Ga2AlP3 [I-4m2] by HSE06+D3(BJ) -> theoretical largest energy gap near the Fermi level 2.281 eV, theoretical energy of the lowest unoccupied state relative to the highest occupied state 2.281 eV
CuPt-ordered GaInSb2 [R3m], (11-20) surface, 4.5-Å-thick slab by DFT (PBEsol) -> electron affinity χ 3.8 eV
ZnCdCl4 [P2/m] by DFT (PBE) (remark: doubtful) -> hole effective mass (harmonic mean over directions) 1.311 m_0
NiRbCl3 [P63/mmc] by DFT (PBE) -> formation energy from the elements -1.2 eV/atom
NbTaO5 [Pmn21], (100) surface, 5.8-Å-thick slab by PBE+rVV10L (remark: doubtful: it includes the strain energy of another functional's geometry) -> specific surface energy 0.8 J/m^2
In4Ga4SbAs3Bi4 [R3m] by DFT (PBEsol) -> atomic volume 31 A^3/atom
HfTiN [Cmmm], (010) surface, 11.2 Å film by DFT (PBEsol) -> work function Φ 3.6 eV
MnP-type NiSi [Pnma], (100) surface, 7.8 Å film by DFT (LDA) -> work function Φ 5.1 eV; vs experimental value: NiSi (Pnma): work function 4.82 eV
tetragonal GeO2, (001) surface, 8.7-Å-thick slab by SCAN -> electron affinity χ 6.4 eV
pyrochlore Lu2Zr2O7 [Fd-3m] by DFT (PBEsol) -> atomic volume 13 A^3/atom
orthorhombic PbCsBr3 [Pnma], (010) surface, 4.5-Å-thick slab by hybrid DFT (HSE06) -> valence band maximum below the vacuum level 7.0 eV; vs experimental value: PbCsBr3 (orthorhombic perovskite, Pnma): ionisation energy 6.53 eV (film, UPS with fitted band onset)
Zn2SeS [P-4m2] by rSCAN -> atomic volume 21 A^3/atom
MgSiO3 [C2/m], neutral O vacancy (next to 1 Si), 30-atom cell by DFT (PBE) -> maximum change in position of a host atom 0.156 Å
PtCrTe4 [P-3m1] by DFT (PBEsol) -> electronic DOS in a window of about ±0.2 eV centered on the Fermi energy 0.303 states/eV per atom, spin polarization around the Fermi energy 18.71 %, largest on-site spin moment 2.713 μB
SnTiS3Se [Pm], ultrathin sheet, 2L by PBE+D3(BJ) -> electronic DOS in a window of about ±0.2 eV centered on the Fermi energy 0.202 states/eV per atom
InAl3Sc2N6 [P1] by DFT (PBE) -> average nearest-neighbor distance around Al (CN = 4) 1.930 Å
W2SSe3 [P3m1] by PBE+D3(BJ) -> theoretical largest energy gap near the Fermi level 0.816 eV, theoretical energy of the lowest unoccupied state relative to the highest occupied state 0.816 eV
ZrGa2-type Al2Ti, substitutional Mo on the Ti site, 1/12 substitution by DFT (PBE) -> electronic DOS in a window of about ±0.4 eV centered on the Fermi energy 0.495 states/eV per atom
CaBiS2F [P4/nmm], sheet, 1 layer by PBE+D3(BJ) -> nearest-neighbor distance averaged over all atoms 2.504 Å, height difference Δz between the highest and lowest atoms 10.84 Å, a-axis length 3.914 Å
Tl2O [R-3m], ultrathin sheet, 2L by PBE+D3 -> valence band maximum below the vacuum level 4.7 eV
Mo3WSe2Te6 [P3m1] by DFT (LDA) -> theoretical largest energy gap near the Fermi level 0.212 eV, theoretical energy of the lowest unoccupied state relative to the highest occupied state 0.212 eV
WMoPb4O10 [Cm] by DFT (PBEsol) (remark: doubtful: it includes the strain energy of another functional's geometry) -> formation energy from the elements -1.7 eV/atom
monoclinic GaAlO3 [C2/m], (100) surface, 11.8-Å-thick slab by HSE06@PBE -> theoretical bandgap 5.1 eV; vs experimental value: GaAlO3 (alloy, R-3c): band gap 6.45 eV (film, XPS energy-loss onset)
MoWSe3Te, ultrathin sheet by HSE03 (remark: doubtful) -> electron affinity χ 3.9 eV
Al2Ga4InSb7 [Cm], neutral Sb vacancy defect (site 7 of 7), 42-atom host supercell, chemical potentials taken from the elemental phases by TPSS (remark: doubtful: it includes the strain energy of another functional's geometry) -> formation enthalpy 2.4 eV
2H-CuGaO2 [P63/mmc], (10-10) surface, 5.2-Å-thick slab by r2SCAN+D3(BJ)-ATM -> theoretical bandgap 1.0 eV; vs experimental value: bulk CuGaO2 (phase not stated): optical gap 3.6 eV (direct absorption edge, at F and L points)
AuIn2Sb3 [Cm] by DFT (PBEsol) -> electronic DOS in a window of about ±0.4 eV centered on the Fermi energy 0.476 states/eV per atom
SnHfS4 [P3m1], substitutional Zr on the Hf site, 1/4 substitution by HSE06@PBE -> theoretical largest energy gap near the Fermi level 2.040 eV, theoretical energy of the lowest unoccupied state relative to the highest occupied state 2.040 eV
SnSi2Ge3 [P3m1], neutral Ge-on-Sn antisite (site 1 of 2), 48-atom cell by B3LYP (remark: doubtful) -> theoretical largest energy gap near the Fermi level 0.219 eV, theoretical energy of the lowest unoccupied state relative to the highest occupied state 0.219 eV
Ge2SiN4 [Pm], substitutional O on the N site (site 2 of 8), 12.5% O doping by DFT (PBEsol) -> a-axis length 8.027 Å, b lattice parameter 3.026 Å, lattice constant c 8.252 Å, mean dopant–neighbour distance over the 3 closest atoms 1.997 Å, per-atom volume change ΔV/V0 3.391 %
Ti2CN [P4/mmm], substitutional W on the Ti site (next to 4 C and 2 N), 1/16 substitution by DFT (PBE) -> substitutional energy 2.1 eV
TaVC2 [P4/mmm], (110) surface, 6.5-Å-thick slab by DFT (PBE) -> specific surface energy 1.4 J/m^2